Computed values

## hexagonal AlN (P63/mmc), started as NiAs type
HSE06@PBE results
theoretical band gap: 6.11 eV
experiment: AlN (adamantine, P63mc): band gap 6.2 eV (300 K)

## CdSnO2 (P4mm)
HSE06@PBE results
theoretical band gap: 1.13 eV

## monoclinic TiZr6GeO16 (C2)
r2SCAN+rVV10 results
theoretical band gap: 4.00 eV

## trigonal Al3PAs2 (P3m1), at 2 GPa
GW (G0W0 from LDA) results
theoretical band gap: 1.81 eV

## InGaSe2 (P3m1), +1.5% uniaxial strain along [11-20]
PBEsol+D3(BJ) results
theoretical band gap: 0.22 eV

## monoclinic Ge4SSe3 (Pm), -2.4% biaxial strain in the (001) plane, other dimensions held
rev-vdW-DF2 results
theoretical band gap: 0.28 eV
experiment: GeS0.25Se0.75 (alloy, Pnma): band gap 1.27 eV (nanostructure, diffuse reflectance)

## cubic TiBaO3, +1.5% uniaxial strain along [111]
GW (G0W0 from PBE) results
theoretical band gap: 3.05 eV
experiment: unstrained TiBaO3 (Pm-3m): band gap 3.41 eV (thermal gap from high-temperature equilibrium conductivity (above 600 C), conductivity minimum vs PO2)

## Li3FeN2 (Ibam), +3.6% shear strain between [001] and [100]
RPBE results
theoretical band gap: 0.00 eV